BiPO4 in P3121, temperature: 300 by Boltzmann equation in PET-MAD, on a structure that the potential relaxed and DFT didn't => off-diagonal share of the lattice thermal conductivity at 300 K in an MLIP-based BTE calculation 33 %, fractional four-phonon scattering rate Γ_4/Γ_tot of heat-carrying phonons at 300 K from the Boltzmann transport equation (BTE) using an ML interatomic potential 19 %, phonon mean-free-path at a normalised accumulated thermal conductivity of 0.5 at 300 K (Peierls–Boltzmann equation, ML interatomic potential) 7.7 nm
Chevrel phase CdMo6Se8 by r2SCAN, for the best-conducting or the mean polarisation (remark: above a zero of ε1 at 0.40 eV that is too damped to count) => lowest plasmon energy for the electric field along the most conductive direction or averaged over directions 21.69 eV
cuprous chromite (CuCrO2) in No. 166 by r2SCAN+U => magnetic moment per atom 0.00 μB per atom
ThIrSb in No. 62 by r2SCAN => density 13.21 g/cm3, ΔE vs. competing phases 69 meV atom⁻¹, cohesive energy of the solid 6.17 eV per atom, DOS at the Fermi level 0.15 per eV per atom
HgSi2O4 in No. 216 by r2SCAN => density 5.07 g/cm3, ΔE vs. competing phases 167 meV atom⁻¹, cohesive energy of the solid 5.45 eV per atom
CaAg2Al3 in P6/mmm by r2SCAN => density 4.86 g/cm3, ΔE vs. competing phases -28 meV atom⁻¹, cohesive energy of the solid 3.40 eV per atom, DOS at the Fermi level 0.25 per eV per atom
TaWTe4 in No. 6, wavelength: 633, thickness: 10 by r2SCAN, for the best-conducting or the mean polarisation => lowest plasmon energy for the electric field along the most conductive direction or averaged over directions 19.60 eV
BaGe6 in No. 63 by r2SCAN+rVV10 => average volume per atom 22.7 A^3/atom; vs experimental value: volume = 22.73 Å³/atom (293 K, diffraction)